Compound, Space group, Case, Method, Remark, Volume per atom [Å³/atom], lab value
potassium lithium arsenide KLi2As, #59, -, PET-OMAD-S+D3(BJ) (machine-learned potential), -, 21, -
HgMn3STe3, #38, -, r²SCAN+rVV10, not the ground state, 30, -
intermetallic LaMnFeSn2, #119, -, HSE03, not the ground state, 24, -
yttrium zirconium arsenide YZrAs2, #12, -, DFT-r2SCAN, -, 22, -
BiGaTeO6, #149, -, optB86b-vdW, -, 13, -
zirconium vanadium germanide ZrVGe, #129, -, DFT-PBEsol, -, 16, -
hcp Zn, -, initial space group Cmcm, MS1, -, 14, volume 15.21 Å³/atom (diffraction)
SnGe5, P3m1, at 4.5 GPa, MS-B86bl, -, 24, -
W2OF8, #12, +2.4% biaxial strain parallel to (001), r²SCAN+rVV10, -, 16, -
lithium strontium silver antimonide LiSr2AgSb2, #187, -, DFT-r2SCAN, -, 28, -
CaCuO2, Cmmm, -, r²SCAN+rVV10, -, 11, -
Li3PS4, I-42m, -, HISS, -, 19, -
Ba2Br5, Ibam, -1.5% biaxial strain in the (001) plane, rev-vdW-DF2, -, 33, -
cadmium zinc sulfide CdZn2S3, #9, under 2 GPa pressure, PET-OMat-S (machine-learned potential), -, 21, -
V2S5, P21/m, -, PET-MAD-S 1.6+D3(BJ) (machine-learned potential), -, 20, -
iridium palladium nickel germanide IrPdNi2Ge2, #99, -, DFT-r2SCAN, -, 13, -